1. GdTaO4 (P2/c), +3% biaxial strain in the (100) plane: SevenNet-l3i5 (machine-learned potential) mean atomic volume 13.5 Å^3/atom [measured: unstrained GdTaO4 (P2/c): volume 12.61 Å³/atom (diffraction)]
2. TiRuIrAl (P4mm), at 9 GPa: PET-OMat-S+D3(BJ) (machine-learned potential) mean atomic volume 13.3 Å^3/atom
3. FeNiB2 (Cm): MACE-MPA-0 (machine-learned potential) mean atomic volume 7.9 Å^3/atom
4. WHfCu2O6 (R-3): PET-MAD-S 1.6 (machine-learned potential) mean atomic volume 11.1 Å^3/atom
5. Fe2Ba2OS2F2 (I4/mmm): PET-OMat-S (machine-learned potential) mean atomic volume 19.0 Å^3/atom [measured: volume 18.03 Å³/atom (diffraction)]
6. VInTe4 (P-6m2), NSP calculation: LDA mean atomic volume 25.6 Å^3/atom
7. TiCsBr3 (P63/mmc), under biaxial strain of +2% in the (0001) plane: PET-OMat-S (machine-learned potential) mean atomic volume 34.4 Å^3/atom [measured: unstrained TiCsBr3 (P63/mmc): volume 32.27 Å³/atom (diffraction)]
8. ThGeSe (I4/mmm), -2.4% [100] uniaxial strain: r²SCAN mean atomic volume 24.0 Å^3/atom
9. Sc3BSn (Pm-3m), -2% uniaxial strain along [111]: LDA mean atomic volume 18.6 Å^3/atom [measured: unstrained Sc3BSn (Pm-3m): volume 19.10 Å³/atom (diffraction)]
10. rubidium hexafluorostannate(IV) (P-3m1): PBEsol mean atomic volume 16.9 Å^3/atom
11. rock-salt hafnium monoboride (Fm-3m): PBEsol mean atomic volume 13.7 Å^3/atom
12. caesium lead fluoride (Amm2): PBE mean atomic volume 23.2 Å^3/atom [measured: CsPbF3 (Pm-3m): volume 21.77 Å³/atom (diffraction)]
13. NiRuGe2 (Pmn21), under biaxial strain of -2% in the (010) plane: PBEsol mean atomic volume 13.7 Å^3/atom
14. BAlN2 (P3m1): PBEsol mean atomic volume 8.2 Å^3/atom
15. CuPt-ordered GaAlAs2 (R3m): MACE-MPA-0 (machine-learned potential) mean atomic volume 23.5 Å^3/atom
16. body-centered cubic molybdenum, at p = 10 GPa: PBE mean atomic volume 15.3 Å^3/atom [measured: Mo (Im-3m) at ambient pressure: volume 15.59 Å³/atom (diffraction)]
17. Al5P4As (Imm2): PBE mean atomic volume 21.4 Å^3/atom
18. CuCoSbP (P3m1), under biaxial strain of -1% in the (11-20) plane: PBE mean atomic volume 15.8 Å^3/atom
19. V2Mo2S5Se3 (P3m1), +1.6% [1-100] uniaxial strain: PBE+D3(BJ) mean atomic volume 18.0 Å^3/atom
20. PbSi5C6 (P3m1), under biaxial strain of -1.2% in the (0001) plane: PBE mean atomic volume 11.5 Å^3/atom
21. HgAgI2 (P3m1): PBE+SOC mean atomic volume 41.8 Å^3/atom
22. monostrontium ruthenate (Imma): r²SCAN mean atomic volume 12.1 Å^3/atom [measured: SrRuO3 (Pnma): volume 12.08 Å³/atom (diffraction)]
23. L11 CuPt: r²SCAN mean atomic volume 13.7 Å^3/atom
24. Ti7HfSi8 (Pm), under biaxial strain of -3% in the (001) plane: PBEsol mean atomic volume 14.4 Å^3/atom